Measurements on BN (hexagonal (h-BN), P63/mmc) find a smallest direct gap of 6.4 eV (film, 300 K, photocurrent spectroscopy).
Q: What does hybrid DFT (HSE06) give for a two-dimensional structure of r-boron nitride in R3m (3-layer)?
A: The computed minimum vertical band gap is 5.788 eV.

Q: What does DFT (PBE) give for a neutral vacant vanadium site (8-fold site) in TaNbV₂O₁₀ in Pm (calculated in a cell of 28 atoms) (remark: doubtful: the moment doesn't fit the electron count, so bands are partly filled on this k-mesh)?
A: The computed largest E_g near the Fermi energy is 1.832 eV and the computed E_LUMO − E_HOMO is 0.000 eV.

Task: estimate the SevenNet-0+D3(BJ) (machine-learned potential) result for InGa₃Se₂S₂ in Pm.
Answer: lowest optical phonon frequency at Γ (imaginary shown as negative) 35.70 cm^-1

Task: estimate the RPBE result for a (010) slab of aluminum tantalate (AlTaO₄) in C2/c (5.0-Å-thick slab).
Answer: computed minimum vertical band gap 3.505 eV

Q: What does DFT (PBEsol) give for an arsenic-on-silicon substitution (11-fold site) in Fe₃Al₂Si₃ in P-1 (1 in every 12 substituted)?
A: The ΔE_sub is 1.23 eV.

Task: estimate the r2SCAN+rVV10 result for B substituting for C in Na2CO3 in C2/m (1 in 8).
Answer: net magnetic moment of the simulation cell (spin only) 1 Bohr magnetons and maximum local spin moment 0.218 Bohr magnetons

Task: estimate the DFT (PBE) result for beta-silicon carbide (remark: doubtful: it includes the strain energy of another functional's geometry).
Answer: enthalpy of mixing ΔH_mix with respect to pure Fd-3m carbon and Fd-3m silicon -271.6 meV per atom

Q: What does DFT (PBEsol) give for a (11-20) slab of In₂GaAs₃ in P3m1 (6.3-Å-thick slab)?
A: The surface formation energy is 0.60 J/m2.

Q: What does MACE-MPA-0 (machine-learned potential) give for a (001) slab of rock-salt lanthanum antimonide in Fm-3m (19.4-Å-thick slab)?
A: The surface formation energy is 0.47 J/m2.

Task: estimate the DFT (PBE) result for TiVC₂ in R-3m.
Answer: a 3.000 Å, lattice parameter c 14.74 Å, density 5.325 g/cm^3, mean nearest-neighbour distance 2.112 Å and min. internuclear distance 2.099 Å

Task: estimate the SevenNet-l3i5 (machine-learned potential) result for KLiNb₂O₆ in C2.
Answer: ω_max(Γ) of the simulation cell 715.4 cm^-1

When Sn (I41/amd) is measured, the volume is 27.05 Å³/atom (diffraction).
Q: What does DFT (r2SCAN) give for fcc tin?
A: The atomic volume is 27.4 Å^3/atom.